Simulation summary

Calculations on CdMnSeTe (Cm) (-1.5% uniaxial strain along [100]) with LDA yield a computed band gap Eg of 0.49 eV.
With MACE-MPA-0 (machine-learned potential), we obtain for FePtNi6 (P4/mmm) (+3% uniaxial strain along [100]) an elastic strain energy of 5.366 meV/atom and a uniaxial tensile stress (negative in compression) of 5.119 GPa.
With SevenNet-l3i5 (machine-learned potential), we obtain for Mg₂CdZnO₄ (P4/mmm) an average volume per atom of 11.1 Å3/atom.
With LDA, we obtain for Ge2Sn2SeTe3 (P4/mmm) a formation energy of -0.15 eV atom⁻¹.
Calculations on Ta3SbO10 (P4mm) (at 6 GPa) with PBEsol yield an average volume per atom of 17.9 Å3/atom.
With PBEsol, we obtain for Mg2AsCl (P3m1) (-1.2% biaxial strain in the (0001) plane) an a-axis lattice constant of 3.984 Å, a c of 6.536 Å, a mass density of 2.939 g/cm^3, a mean distance to the closest neighbouring atom of 2.525 Å, a minimum first-shell distance around As of 2.567 Å and a maximum first-shell As–neighbour separation r_max of 2.656 Å.
With WC, we obtain for ordered Co₂Si₀.₂₅Ge₀.₇₅ (P6̄m2) (at p = 2.5 GPa) a computed band gap Eg of 0.00 eV.
Calculations on B2 CoAl (Pm3̄m) (under uniaxial strain of +1.5% in the [111] direction) with SevenNet-0 (machine-learned potential) yield an elastic strain energy of 2.135 meV/atom and a uniaxial tensile stress (negative in compression) of 3.759 GPa.
With HSE06@PBE, we obtain for SiAsCl (Ima2) (at p = 1 GPa) a computed band gap Eg of 1.53 eV.
With PBEsol, we obtain for Ag3Au3Sb2 (R3m) (at 8 GPa) an a-axis lattice constant of 4.658 Å, a c of 22.80 Å, a mass density of 13.46 g/cm^3, a mean distance to the closest neighbouring atom of 2.835 Å, a minimum first-shell distance around Ag of 2.813 Å and a maximum first-shell Ag–neighbour separation r_max of 3.296 Å.
With r²SCAN+D3(BJ), we obtain for tetragonal SiS₂ (I4̄2d) an average volume per atom of 21.6 Å3/atom. As measured, it has a volume of 21.34 Å³/atom (diffraction).
Calculations on CdZnS2 (R3m) with MACE-MPA-0 (machine-learned potential) yield a bulk modulus B0 of 57 GPa.